Computed values

MACE-MPA-0 (machine-learned potential) run on Hf3ZrN4 (Imm2) finished: polycrystalline shear modulus in the Voigt-Reuss-Hill approximation = 149.8 GPa, modulus of elasticity (Hill average) = 376.9 GPa, νH = 0.258, longitudinal wave speed cL in a polycrystal = 6.187 km/s, polycrystalline transverse sound velocity = 3.532 km/s, Debye temperature from elastic wave velocities = 513.2 K
GFN1-xTB (tight binding) run on zincblende gallium phosphide (F4̄3m, no. 216) finished: polycrystalline shear modulus in the Voigt-Reuss-Hill approximation = 38.45 GPa, modulus of elasticity (Hill average) = 97.35 GPa, elastic modulus C11 = 105.4 GPa, elastic modulus C12 = 51.16 GPa, elastic modulus C44 = 48.57 GPa, νH = 0.266 [lab value: shear modulus = 56.5 GPa, Young's modulus = 142 GPa, C11 = 141.2 GPa (cubic ZnS structure), C12 = 62.53 GPa (single crystal, 300 K), C44 = 70.47 GPa (zincblende, single crystal, 300 K, n-type, 1-8e16 cm-3), Poisson's ratio = 0.244 (isotropic average of measured elastic constants)]
PET-OMat-S+D3(BJ) (machine-learned potential) run on Sb₂SeSI₂ (Pmc2₁, no. 26) finished: polycrystalline shear modulus in the Voigt-Reuss-Hill approximation = 11.63 GPa, modulus of elasticity (Hill average) = 29.59 GPa, highest Γ-point phonon frequency of the simulation cell = 293.6 cm-1, enthalpy of mixing ΔH_mix from the Pnma end members SbSeI and SbSI = 4.480 meV/atom, νH = 0.272
MACE-MPA-0 (machine-learned potential) run on Ta₃Ge₂Si₄ (C2, no. 5) finished: polycrystalline shear modulus in the Voigt-Reuss-Hill approximation = 141.7 GPa, modulus of elasticity (Hill average) = 350.7 GPa, νH = 0.238, longitudinal wave speed cL in a polycrystal = 6.458 km/s, polycrystalline transverse sound velocity = 3.789 km/s, Debye temperature from elastic wave velocities = 507.5 K
SevenNet-l3i5 (machine-learned potential) run on Hf₃VO₈ (hafnium vanadium oxide) (C2/m, no. 12) finished: polycrystalline shear modulus in the Voigt-Reuss-Hill approximation = 86.09 GPa, modulus of elasticity (Hill average) = 227.4 GPa, highest Γ-point phonon frequency of the simulation cell = 770.0 cm-1, νH = 0.321, longitudinal wave speed cL in a polycrystal = 6.324 km/s, polycrystalline transverse sound velocity = 3.248 km/s
PET-OMAD-S (machine-learned potential) run on Bi4Se4IBr3 (Pm) finished: polycrystalline shear modulus in the Voigt-Reuss-Hill approximation = 6.02 GPa, modulus of elasticity (Hill average) = 15.76 GPa, highest Γ-point phonon frequency of the simulation cell = 180.5 cm-1, νH = 0.309, longitudinal wave speed cL in a polycrystal = 1.784 km/s, polycrystalline transverse sound velocity = 0.938 km/s
PET-OMAD-S (machine-learned potential) run on Pb3SSeTe (P3m1) finished: polycrystalline shear modulus in the Voigt-Reuss-Hill approximation = 23.15 GPa, modulus of elasticity (Hill average) = 59.80 GPa, elastic modulus C11 = 77.46 GPa, elastic modulus C12 = 25.93 GPa, elastic modulus C13 = 40.12 GPa, elastic modulus C33 = 62.64 GPa
PBE run on InGaAl2O6 (R3) finished: polycrystalline shear modulus in the Voigt-Reuss-Hill approximation = 101.2 GPa, modulus of elasticity (Hill average) = 258.1 GPa, elastic modulus C11 = 370.3 GPa, elastic modulus C12 = 150.9 GPa